Cu2ZnO4 (I4_1/a, #88), (001) in-plane biaxial strain of -1.2% by DFT-r2SCAN → a-axis lattice constant 5.284 Å, c-axis lattice parameter 9.582 Å, mass density 6.368 g/cm^3, mean nearest-neighbor separation 1.863 Å, shortest Cu–neighbor distance in the first coordination shell 1.823 Å, maximum distance from Cu to its first-shell neighbors 1.841 Å
BaCu4As2 (R-3m), +0.8% biaxial strain in the (0001) plane by DFT-r2SCAN → a-axis lattice constant 4.224 Å, c-axis lattice parameter 24.60 Å, mass density 7.093 g/cm^3, mean nearest-neighbor separation 2.570 Å, shortest Cu–neighbor distance in the first coordination shell 2.426 Å, maximum distance from Cu to its first-shell neighbors 3.107 Å; vs experimental value: unstrained BaCu4As2 (R-3m): a = 4.234, c = 24.475 Å (diffraction)